Computed values

Sc3VFe4 in R-3m was studied in r²SCAN (remark: doubtful), where its net magnetic moment μ equals 0.60 μ_B/atom.
Ti3O in R32 (on the lattice of Zr3O) was studied in PBEsol+DMFT, where its largest paramagnetic-state d-shell local moment at long times equals 0.269 μ_B, its largest instantaneous d-electron local moment equals 1.673 μ_B and its mass enhancement m*/m equals 1.399.
Pt4Ru5 in I4/mmm was studied in PET-OMat-S (machine-learned potential), where its Voigt–Reuss–Hill shear modulus equals 110.7 GPa, its E_VRH equals 291.6 GPa, its elastic stiffness constant C11 equals 494.4 GPa, its elastic stiffness constant C12 equals 115.8 GPa, its elastic stiffness constant C13 equals 202.2 GPa and its elastic stiffness constant C33 equals 372.5 GPa.
Rh3IrCaSr in R3m, No. 160 was studied in vdW-DF3-opt2 (remark: doubtful: it includes the strain energy of another functional's geometry), where its E_form equals -0.36 eV/atom.
AuNaSe in P63/mmc, No. 194 was studied in DFT-LDA, where its incompressibility equals 47 GPa.
RbVBr6 in F-43m (+4.5% uniaxial strain along [001], other dimensions held) was studied in HSE, where its computed lowest direct bandgap equals 1.357 eV.
ScCu2O4 in I41/a was studied in MACE-MPA-0 (machine-learned potential), where its cell volume per atom equals 10.2 Å³ per atom.
CaMg in Pm-3m, No. 221 was studied in HSE12+SOC, where its computed band gap equals 0.00 eV.
Within GGA-PBEsol, Pd4MnTiHf6 in I4mm, No. 107 (remark: not the ground state) is found to have an electronic density of states near the Fermi level (within about 0.4 eV) of 0.809 states/eV per atom, a degree of spin polarisation around EF of 9.85 % and a maximum spin magnetic moment on a single atom of 3.087 μ_B.
Within r²SCAN, Bi2Li4Ba in R-3m, No. 166 is found to have an average electron effective mass of 0.39 mₑ.
Na3Ba3Sb2Bi in P-62m, No. 189 was studied in r²SCAN, where its E_form equals -1.03 eV/atom.
Measurements on C8H10N2O3 (Cc) at ambient pressure find a volume of 10.17 Å³/atom (223 K, diffraction). C8H10N2O3 in Cc, No. 9 (at 8 GPa) was studied in DFT-LDA, where its cell volume per atom equals 6.7 Å³ per atom.
Within optPBE-vdW, C10H16N4O4 in P21/c, No. 14 (remark: without LO-TO splitting) is found to have a highest Γ-point phonon frequency of 3124 1/cm.
Zn5Ag in P4/mmm, No. 123 was studied in WC, where its computed band gap equals 0.00 eV.
AgIr in Pm-3m, No. 221 was studied in r²SCAN, where its D_calc equals 16.03 g cm⁻³, its mean nearest-neighbour (NN) spacing equals 2.723 angstrom, its lattice parameter a equals 3.144 angstrom and its mean Ag-site bond distance (CN = 8) equals 2.723 angstrom.
Within r2SCAN-L, PdNa2I6 in R-3, No. 148 is found to have a harmonic average of the effective mass of holes over crystal directions of 0.609 mₑ.
Within MACE-MPA-0 (machine-learned potential), MoFeMn8Ti10 in I4/mmm, No. 139 is found to have an E_form of -0.27 eV/atom.
Pd4Co3Fe2 in C2/m, No. 12 was studied in r²SCAN, where its cell volume per atom equals 13.2 Å³ per atom.
Within WC, UCoGa5 in P4/mmm (+3% uniaxial strain along [001]) is found to have an electronic density of states near the Fermi level (within about 0.2 eV) of 0.764 states/eV per atom.
Within PET-OMat-S (machine-learned potential), NbAs2 in C2/m, No. 12 (-1.2% biaxial strain in the (001) plane) is found to have an E_strain of 3.865 meV per atom and an average in-plane stress (tensile positive) of -2.896 GPa.
Within AM05, GaSb in P42/mnm, No. 136 is found to have a cell volume per atom of 30.5 Å³ per atom.
Within GGA-PBEsol, Zn2LaGeP in Cmcm, No. 63 is found to have an E_form of -0.59 eV/atom.
IrCu in I41/amd was studied in GGA-PBEsol, where its elastic stiffness constant C13 equals 229.6 GPa, its elastic stiffness constant C33 equals 396.2 GPa, its elastic stiffness constant C44 equals 136.8 GPa, its isotropic Poisson ratio (VRH) equals 0.344, its aggregate compressional wave velocity VP equals 4.891 km s⁻¹ and its polycrystalline transverse sound velocity equals 2.386 km s⁻¹.
Within r²SCAN, BiAuRb2Cs3Sb in R3m, No. 160 is found to have a computed band gap of 1.12 eV.
Within HSE, Sc6CSb in R-3, No. 148 is found to have an electronic density of states near the Fermi level (within about 0.2 eV) of 0.853 states/eV per atom.
Within GGA-PBEsol, BaSrZn2Sn2 in P-3m1 is found to have an E_form of -0.55 eV/atom.
Within evGW0@r2SCAN, NbY3O7 in Cmcm, No. 63 (+2.4% biaxial strain in the (001) plane, other dimensions held) is found to have a computed band gap of 4.99 eV.
Within rev-vdW-DF2, Ag4SF2 in I4/mmm, No. 139 is found to have a cell volume per atom of 19.1 Å³ per atom.
InLu3C in Pm-3m, No. 221 was studied in DFT-LDA, where its electronic density of states near the Fermi level (within about 0.2 eV) equals 0.149 states/eV per atom.
Hg3ZnMg2Sr2Si4 in Cm, No. 8 was studied in GGA-PBEsol, where its cell volume per atom equals 21.3 Å³ per atom.
Within SOGGA, RbAs4N3O6 in P6/mmm, No. 191 (on the lattice of KAs4N3O6) is found to have a threshold energy for strong absorption (10 per micrometer) of 3.869 eV, a power reflection coefficient at 589 nm of 13.27 %, a 589 nm refractive index of 2.146, a 589 nm extinction coefficient of 0.000, a 193 nm refractive index of 2.113 and a 193 nm extinction coefficient of 1.384.
HfNiGeSi in P4/nmm was studied in WC, where its electronic density of states near the Fermi level (within about 0.2 eV) equals 0.538 states/eV per atom.